Computed values

formula, space group, system, method, remark, result, experiment
RuNbN₂, P2/m, -, PET-OMat-S (machine-learned potential), -, lowest optical phonon at the zone centre (negative if imaginary) -226.1 cm⁻¹, -
NbTaSi₂, P4/mmm, -, PET-OMat-S (machine-learned potential), -, shear modulus (Hill average) 42.24 GPa; Young's modulus (Hill average) 115.5 GPa; elastic constant C11 201.4 GPa; elastic constant C12 171.9 GPa; elastic constant C13 57.62 GPa; elastic constant C33 323.9 GPa, -
Li3Fe3PdO8, R-3m, -1.6% biaxial strain in the (0001) plane, revTPSS, -, density of states within about 0.4 eV of the Fermi level 0.256 states/eV per atom; spin polarisation near the Fermi level -1.67 %; largest spin moment on one atom 4.012 μB, -
Si₄C₃Ge, P3m1, -, rev-vdW-DF2, -, energy of formation 0.0 eV per atom, -
Cu₂InScO₄, P2/m, -, MACE-MPA-0 (machine-learned potential), -, bulk modulus 120 GPa, -
In₃Al₂BN₆, P31m, uniaxial [0001] strain of +1%, PBE0@PBE, -, computed smallest direct gap 2.378 eV, -
In₃Ga₂AlN₆, P3m1, -, GFN1-xTB (tight binding), -, volume 15 Å³ per atom, -
Sn3GeS2Se6, P-3m1, -0.8% biaxial strain in the (0001) plane, DFT (LDA), doubtful: the gap is so narrow that the bands may be crossed or inverted, computed smallest direct gap 0.455 eV, -
willemite-II silicon nitride, -, under biaxial strain of +2.4% in the (111) plane, revPBE, -, computed smallest direct gap 3.873 eV, "unstrained Si3N4 (γ, spinel, Fd-3m): band gap 5.05 eV"
Rb₂CuInF₆, Fm-3m, -, DFT (r2SCAN), -, volume 16 Å³ per atom, -
Sr₂InTaO₆, I4/m, lattice fixed to that of Sr₂GaTaO₆, HSE06@PBE, -, computed band gap 6.6 eV, "unstrained Sr2InTaO6 (P21/c): band gap 3.84 eV (powder, diffuse reflectance)"
marcasite-type ruthenium diarsenide, Pnnm, -, DFT (PBE), -, bulk modulus 148 GPa, -